Simulation summary

compound & symmetry & case & functional & remark & result & measured \\
\hline
KTP-type thallium titanyl phosphate & - & - & HSE06+D3 & D3 may have made this false & energy of formation -2.5 eV per atom & - \\
GeNa$_{2}$S$_{4}$Sr & R3c, No. 161 & - & DFT (PBE) & - & energy of formation -1.2 eV per atom & - \\
cubic perovskite thallium manganese chloride & - & - & rev-vdW-DF2 & - & energy of formation -1.2 eV per atom & - \\
calcium iodide (CaI$_{2}$) & P$\bar{3}$m1, No. 164 & - & rev-vdW-DF2 & - & energy of formation -1.7 eV per atom & formation enthalpy = -535.9 kJ/mol (298 K) \\
BaCuFSe & P4/nmm, No. 129 & - & RPBE & - & computed least direct gap 1.38 eV & band gap = 3.0 eV (optical measurement) \\
bismuth germanate (Bi$_{4}$Ge$_{3}$O$_{12}$) & I$\bar{4}$3d, No. 220 & - & optB86b-vdW & - & isotropic shear modulus 43.0 GPa; isotropic Young's modulus 103 GPa; isotropic Poisson's ratio 0.202; elastic constant C11 120 GPa; elastic constant C12 27.1 GPa; elastic constant C13 27.1 GPa & C11 = 115.8 GPa (single crystal, 298 K), C12 = 27 GPa (single crystal, 298 K) \\
CePt & Cmcm, No. 63 & - & HSE06+D3 & - & spin moment of Ce 0.99 μB & - \\
defect chalcopyrite zinc gallium selenide & - & - & r²SCAN-L & - & energy of formation -0.7 eV per atom & - \\
cubic nickel diselenide & - & - & r²SCANh & in its own antiferromagnetic order & net moment 0.0 μB per atom & - \\
Fe7C3 & Pnma & - & PBE+D3 & - & energy of formation 0.0 eV per atom & - \\
spinel manganese ferrite & - & - & PET-OMat, Reuss's bound at 300 K, on a structure that the potential relaxed and DFT didn't & - & bulk modulus 147 GPa & bulk modulus = 185 GPa (spinel) \\
scheelite-type CaMoO4 & I41/a & - & DFT (r2SCAN) & of the electrons alone, at long wavelengths & refractive index 1.94; birefringence 0.00272 & refractive index = 1.97, size of the birefringence = 0.011 (powellite, at 589 nm) \\
orthorhombic CaCl2 & Pnnm & - & r²SCAN0 & - & computed band gap 8.1 eV & band gap = 10.5 eV (single crystal, XPS and quantum yield) \\
α-copper indium diselenide & - & - & AM05 & - & bulk modulus 60 GPa & bulk modulus = 75 GPa \\
neodymium phosphate (NdPO$_{4}$) & P2$_{1}$/c, No. 14 & - & B3LYP & of the electrons alone, at long wavelengths & refractive index 1.77; birefringence 0.0657 & refractive index = 1.795 (monazite, at 589 nm, middle principal value, natural mineral) \\
rock-salt vanadium nitride & - & - & revPBE & - & isotropic shear modulus 146 GPa; isotropic Young's modulus 372 GPa; isotropic Poisson's ratio 0.272; elastic constant C11 525 GPa; elastic constant C12 145 GPa; elastic constant C13 145 GPa & shear modulus = 142 GPa (NaCl type), Young's modulus = 380 GPa (cubic, 298 K); VN (Fm-3m): Poisson's ratio = 0.256 (film, VRH average of measured elastic constants), C11 = 533 GPa (film, line-focus acoustic microscopy), C12 = 135 GPa (film, line-focus acoustic microscopy) \\
calcium fluoride phosphate (Ca$_{5}$(PO$_{4}$)$_{3}$F) & P6$_{3}$/m, No. 176 & - & BEEF-vdW & - & lattice constant a 9.541 Å; lattice constant c 6.933 Å & a = 9.374 Å (apatite) \\
tetrahedrite Cu$_{12}$S$_{13}$Sb$_{4}$ & - & - & RPBE & - & computed band gap 0.0 eV & - \\
NaV2O5 & Pmmn & - & HSEsol & - & computed band gap 1.6 eV & optical gap = 0.9 eV (single crystal, 300 K, ellipsometry) \\
gurimite (barium orthovanadate) & - & - & DFT (r2SCAN) & the highest of several in any direction & LO phonon at Γ 935 cm⁻¹ & - \\
millerite (NiS) & R3m & - & optB86b-vdW & - & net moment 0.0 μB per atom & - \\
B11 AuTi & - & r²SCAN-relaxed geometry & RPA & - & cohesive energy 4.38 eV per atom & - \\
pyrope (Al$_{2}$Mg$_{3}$O$_{12}$Si$_{3}$) & - & - & HSEsol & - & bulk modulus 180 GPa & bulk modulus = 171 GPa (pyrope, isothermal, XRD compression) \\
antifluorite Na2Se & Fm-3m & on the r2SCAN+rVV10 structure & hybrid DFT (HSE06) & - & computed least direct gap 3.05 eV & - \\